DFT results

| formula | space group | functional | calculated band gap [eV] | experiment |
|---|---|---|---|---|
| Li7AlTa2O10 | P-1, No. 2 | GW (G0W0 from r²SCAN) | 7.41 | - |
| LiIrAl2 | Fm-3m, No. 225 | GGA-PBE | 0.00 | - |
| K2NaLu3O6 | C2/m, No. 12 | HSE06 hybrid DFT | 5.28 | - |
| AcNiGe2 | I41/amd, No. 141 | r2SCAN meta-GGA | 0.00 | - |
| Sr2AlVO6 | Fm-3m, No. 225 | evGW0 | 3.19 | - |
| Li6SnGe2O9 | C2/m, No. 12 | HSE06 hybrid DFT | 5.80 | - |
| Na2HfS3 | C2/m, No. 12 | HSE06 hybrid DFT | 3.02 | - |
| Cd2GeO4 | Pna21, No. 33 | HSE06 hybrid DFT | 2.54 | Cd2GeO4 (Pnma): optical gap = 3.15 eV (taken as an indirect transition, at an unstated temperature, from photoelectrolysis spectra) |